{"formula": "ordered NaBa0.5Sr0.5BO3", "sg": "Cm", "xc": "HSE", "calculated direct band gap [eV]": 5.415}
{"formula": "Ge4Ir8Li3Zn", "sg": "I4/mmm", "xc": "LDA", "average DOS within approximately ±0.4 eV of the Fermi level [states/eV per atom]": 0.242}
{"formula": "K2TiBr6", "sg": "I4/m", "xc": "GGA-PBEsol", "elastic tensor component C33 [GPa]": 19.59, "elastic tensor component C44 [GPa]": 4.83, "median energy of optical excitations [eV]": 4.295, "isotropic Poisson ratio (VRH)": 0.335, "polycrystalline longitudinal elastic wave velocity vl [km/s]": 2.327, "transverse wave speed cT in a polycrystalline solid [km/s]": 1.160}
{"formula": "diplatinum silicide (Pt2Si)", "sg": "P-62m", "case": "under +4.5% shear between [1-100] and [0001]", "xc": "r²SCAN", "average DOS within approximately ±0.2 eV of the Fermi level [states/eV per atom]": 0.199, "energy difference ΔE with respect to the unstrained lattice [meV atom⁻¹]": 8.746, "shear component of the stress tensor [GPa]": 4.218}
{"formula": "LiMoOP", "sg": "Pmma", "xc": "PBEsol+DMFT", "largest screened d-shell local moment in the paramagnetic phase [Bohr magnetons]": 0.649, "largest instantaneous d-shell moment m_inst [Bohr magnetons]": 1.849, "quasiparticle mass renormalisation": 1.609}
{"formula": "Al2C4NbTi5", "sg": "P3m1", "xc": "PET-OMAD-S (machine-learned potential)", "elastic tensor component C44 [GPa]": 119.8, "isotropic Poisson ratio (VRH)": 0.203, "polycrystalline longitudinal elastic wave velocity vl [km/s]": 8.023, "transverse wave speed cT in a polycrystalline solid [km/s]": 4.896, "elastic Debye temperature θD [K]": 692.9}
{"formula": "Ge3SrZn4", "sg": "P4/mmm", "xc": "HSE", "formation enthalpy [eV per atom]": -0.23}
{"formula": "GaPu", "sg": "I4/mmm", "case": "+2.25% strain applied along the [110] axis", "xc": "GGA-PBEsol", "mean ε_trans [%]": -0.584}
{"formula": "LuNOV", "sg": "P4/mmm", "xc": "PBE0", "maximum local spin moment [Bohr magnetons]": 2.511}
{"formula": "C3Cr2Ti2", "sg": "R-3m", "xc": "GGA-PBEsol", "volume per atom [Å³ per atom]": 10.0}
{"formula": "SSeZr", "sg": "P63mc", "case": "same cell size and shape as SnSSe", "xc": "r2SCAN+rVV10", "harmonic mean of the directional hole effective masses [m₀]": 0.383, "Voigt–Reuss–Hill shear modulus [GPa]": 21.59, "Young's modulus E in the Hill approximation [GPa]": 53.84, "elastic tensor component C11 [GPa]": 125.0, "elastic tensor component C12 [GPa]": 26.58}
{"formula": "Ta8Co", "sg": "I4/mmm", "xc": "SevenNet-l3i5 (machine-learned potential)", "minimum optical phonon frequency ω_min at the Γ point (imaginary modes negative) [cm-1]": 62.31}
{"formula": "O7Pb3Sn2", "sg": "R-3c", "xc": "LDA", "calculated direct band gap [eV]": 2.182}
{"formula": "CaN2Ti", "sg": "P3m1", "xc": "rVV10", "calculated energy gap [eV]": 1.58}
{"formula": "HfSSe2TaTe", "sg": "C2/m", "case": "(010) plane strained biaxially by +1.6%", "xc": "r2SCAN+D3(BJ)", "average DOS within approximately ±0.4 eV of the Fermi level [states/eV per atom]": 0.371, "energy difference ΔE with respect to the unstrained lattice [meV atom⁻¹]": 2.905, "average in-plane stress (tensile positive) [GPa]": 1.232}
{"formula": "ordered SnS0.75Se0.25Te", "sg": "P3m1", "xc": "r2SCAN+rVV10", "volume per atom [Å³ per atom]": 26.7}
{"formula": "Nb5Ir7", "sg": "Pmm2", "case": "+1.2% biaxial strain in the (001) plane", "xc": "r²SCAN", "volume per atom [Å³ per atom]": 15.8}
{"formula": "Cd4SnTe5", "sg": "R-3m", "xc": "r²SCAN", "a [Å]": 4.333, "c [Å]": 53.12, "ρ [g cm⁻³]": 6.957, "mean distance to the closest neighbouring atom [Å]": 3.038}
{"formula": "CS2", "sg": "P42/mnm", "xc": "LDA", "remark": "without LO-TO splitting", "maximum zone-center phonon frequency (no LO-TO splitting) [cm-1]": 1531, "experiment": "CS2 (Cmce): highest zone-centre phonon = 1530 cm⁻¹ (ATR infrared)"}
{"formula": "Cu3LuO12V4", "sg": "Im-3", "xc": "SevenNet-0 (machine-learned potential)", "volume per atom [Å³ per atom]": 10.1}
{"formula": "ordered LaAl0.5In0.5O3", "sg": "R-3", "xc": "RPA@r2SCAN", "formation enthalpy [eV per atom]": -3.16}
{"formula": "B2PbTe4", "sg": "I422", "xc": "AM05", "volume per atom [Å³ per atom]": 26.9}
{"formula": "α-carbon tetrafluoride", "case": "pressurized to 2 GPa", "xc": "r2SCAN+D3(BJ)-ATM", "calculated energy gap [eV]": 10.86}
{"formula": "Ni7Zn3", "sg": "C2/m", "xc": "GGA-PBEsol", "ρ [g cm⁻³]": 9.137, "mean distance to the closest neighbouring atom [Å]": 2.455, "a [Å]": 12.73, "b [Å]": 3.589, "c [Å]": 4.972, "lattice parameter β (conventional cell) [degrees]": 103.8}
{"formula": "Cu2Se4ZnZr", "sg": "Aem2", "xc": "r²SCAN", "energy per atom referenced to the I-42m atomic arrangement [meV atom⁻¹]": 66.74}
{"formula": "AsSb2Te4", "sg": "R-3m", "xc": "LDA", "remark": "doubtful: it includes the strain energy of another functional's geometry", "formation enthalpy [eV per atom]": -0.03}
{"formula": "Co4CuSe8", "sg": "F-43m", "case": "(111) plane strained biaxially by -0.5%", "xc": "PBEsol+DMFT", "largest screened d-shell local moment in the paramagnetic phase [Bohr magnetons]": 0.098, "largest instantaneous d-shell moment m_inst [Bohr magnetons]": 1.356, "quasiparticle mass renormalisation": 1.155}
{"formula": "CaIrRh3Sr", "sg": "R3m", "case": "(11-20) plane strained biaxially by +2%", "xc": "vdW-DF", "average DOS within approximately ±0.2 eV of the Fermi level [states/eV per atom]": 1.080}
{"formula": "germanium diselenide (GeSe2)", "sg": "P41212", "xc": "rev-vdW-DF2", "elastic tensor component C33 [GPa]": 26.07, "elastic tensor component C44 [GPa]": 23.88, "isotropic Poisson ratio (VRH)": 0.246, "polycrystalline longitudinal elastic wave velocity vl [km/s]": 2.912, "transverse wave speed cT in a polycrystalline solid [km/s]": 1.690, "elastic Debye temperature θD [K]": 186.8}
{"formula": "BiSb3SeTe5", "case": "sheet", "xc": "rSCAN", "electron effective mass m* [m₀]": 0.11}
{"formula": "B2 AlIr", "case": "(111) plane strained biaxially by +0.75%", "xc": "LDA", "energy difference ΔE with respect to the unstrained lattice [meV atom⁻¹]": 2.167, "average in-plane stress (tensile positive) [GPa]": 3.564}
{"formula": "Al4Cu3Ru", "sg": "P4/mmm", "xc": "GGA-PBEsol", "formation enthalpy [eV per atom]": -0.35}